{"compound": "Mn3Zn5", "space_group": "Cmmm, orthorhombic", "method": "r2SCAN", "remark": "the magnetic order is undecided", "maximum local magnetic moment [μB]": 3.74, "μ_0M [T]": 0.38, "absolute DOS spin polarization at E_F [%]": 12, "energetic preference for ferromagnetism over the lowest-lying alternative ordering [meV per magnetic atom]": -1}
{"compound": "CaPbTe2", "space_group": "P4/mmm, tetragonal", "method": "HSE06", "computed E_gap [eV]": 1.4}
{"compound": "LaCoSb2", "space_group": "P4/nmm", "system": "(112) surface", "method": "r2SCAN", "surface energy [J/m²]": 0.9}
{"compound": "AsCa2", "space_group": "I4/mmm, tetragonal", "system": "compare: mixture", "method": "BEEF-vdW against the same mixture relaxed again", "ΔE vs. competing-phase mixture (BEEF-vdW) [meV per atom]": 37}
{"compound": "Rh2O3(II)-type indium oxide", "method": "r2SCAN+rVV10", "mean atomic volume [Å³/atom]": 12, "lab value": "In2O3 (R-3c): volume 12.61 Å³/atom (diffraction)"}
{"compound": "Cu5O2(AsO4)2", "space_group": "P-1", "system": "transition: Néel", "method": "HSE06 fit to orders", "mean-field T_N from exchange constants fitted to magnetic orderings in HSE06 [K]": 74, "Curie–Weiss temperature Θ_CW from a spin-model fit to HSE06 energies of magnetic orders [K]": -11}
{"compound": "C4H6O2S2", "space_group": "P-1, triclinic", "method": "r2SCAN+rVV10", "mean atomic volume [Å³/atom]": 10, "lab value": "volume 10.92 Å³/atom (153 K, diffraction)"}
{"compound": "BiCu3S4", "space_group": "Pmn2_1, orthorhombic", "system": "(230) surface", "method": "r2SCAN", "electron work function [eV]": 5.3}
{"compound": "N2TiZr2", "space_group": "C2/m, monoclinic", "method": "r2SCAN", "ρ [g cm⁻³]": 6.36, "energy relative to competing phases [meV per atom]": 9, "cohesive energy (E_coh) [eV/atom]": 6.77, "density of states at the Fermi level [per eV per atom]": 0.35}
{"compound": "CdInSbTe", "space_group": "R3m, rhombohedral", "method": "a photovoltaic cell's simulation (drift-diffusion, with HSE06's gap and AMSET on r2SCAN's bands)", "monochromatic cell efficiency η at 638 nm [%]": 10.6, "J–V curve fill factor at a laser wavelength of 638 nm [%]": 67, "I_sc per watt of incident laser power at 638 nm [mA/W]": 444, "V_oc under 638 nm laser irradiation [V]": 0.36}
{"compound": "YPtSb", "space_group": "F-43m", "system": "element: Y", "method": "GIPAW in r2SCAN-L, on the structure from r2SCAN", "largest span of ⁸⁹Y's shielding [ppm]": 0}
{"compound": "InO6V2", "space_group": "P-1, triclinic", "method": "r2SCAN", "shear elastic modulus [GPa]": 68, "elastic modulus [GPa]": 175}
{"compound": "Fe7Hf2", "space_group": "C2/m, monoclinic", "method": "r2SCAN", "maximum local magnetic moment [μB]": 2.71, "μ_0M [T]": 1.48, "absolute DOS spin polarization at E_F [%]": 14, "energetic preference for ferromagnetism over the lowest-lying alternative ordering [meV per magnetic atom]": 79}
{"compound": "NaO6RuSr3", "space_group": "R-3c, rhombohedral", "system": "(11-20) surface", "method": "r2SCAN", "ionization potential (IP) [eV]": 3.2}
{"compound": "CuIn3P2S2", "space_group": "P-4m2, tetragonal", "method": "r2SCAN", "magnetic moment [μB per atom]": 0.0}
{"compound": "Mg3Nb6O11", "space_group": "P-3m1, trigonal", "method": "r2SCAN", "ρ [g cm⁻³]": 5.66, "energy relative to competing phases [meV per atom]": -18, "cohesive energy (E_coh) [eV/atom]": 6.43}
{"compound": "AlScTe3", "space_group": "Cmc2_1, orthorhombic", "method": "HSE06", "computed E_gap [eV]": 1.4}
{"compound": "Fe3Ga2Mn3", "space_group": "Pmmm, orthorhombic", "system": "(001) surface", "method": "r2SCAN", "surface energy [J/m²]": 1.9}
{"compound": "MgPrRh", "space_group": "Pnma, orthorhombic", "method": "r2SCAN+rVV10", "mean atomic volume [Å³/atom]": 22, "lab value": "volume 21.75 Å³/atom (diffraction)"}
{"compound": "TlTmTe2", "space_group": "R-3m", "method": "HSE06+D3", "mean atomic volume [Å³/atom]": 32}
{"compound": "MnO4V", "space_group": "Imma, orthorhombic", "method": "r2SCAN+U", "magnetic moment [μB per atom]": 0.0}
{"compound": "B4MoTi3", "space_group": "Amm2, orthorhombic", "method": "r2SCAN", "E_f [eV/atom]": -0.9}
{"compound": "F6MnPt", "space_group": "R-3, rhombohedral", "method": "the RPA on the spins' coupling (on r2SCAN+U's orbitals)", "RPA ferromagnetic stabilization energy [meV per magnetic atom]": 1}
{"compound": "LiNbO3-type FeInO3", "method": "r2SCAN+U", "mean atomic volume [Å³/atom]": 11, "lab value": "FeInO3 (P63/mmc): volume 11.67 Å³/atom (296 K, diffraction)"}
{"compound": "In7NdPt2", "space_group": "I4/mmm, tetragonal", "system": "(105) surface", "method": "r2SCAN+rVV10", "electron work function [eV]": 4.1}
{"compound": "NaORb", "space_group": "P4/nmm, tetragonal", "method": "HSE06", "computed E_g (direct) [eV]": 3.80, "computed E_g^SOC [eV]": 3.66}
{"compound": "Rh2Y", "space_group": "Fd-3m, cubic", "method": "r2SCAN", "E_f [eV/atom]": -0.8, "lab value": "formation enthalpy -196.2 kJ/mol (powder, direct synthesis calorimetry at 1473 K)"}
{"compound": "CaGaAs", "space_group": "Pnma", "system": "(103) surface", "method": "r2SCAN", "electron work function [eV]": 3.8}
{"compound": "Ge2LiPr", "space_group": "Pnma, orthorhombic", "system": "(101) surface", "method": "r2SCAN", "surface energy [J/m²]": 0.9}
{"compound": "Al2Ti7O15", "space_group": "C2/m", "method": "r2SCAN", "compression modulus [GPa]": 215}
{"compound": "Ag3Cl2F", "space_group": "I4/mmm", "method": "r2SCAN", "shear elastic modulus [GPa]": 5, "elastic modulus [GPa]": 13}
{"compound": "farringtonite-type cobalt phosphate", "system": "transition: Néel", "method": "HSE06 fit to orders, Monte Carlo", "T_N (HSE06, fit to magnetic configurations) [K]": 21, "lab value": "Néel temperature 31.5 K (magnetic susceptibility)"}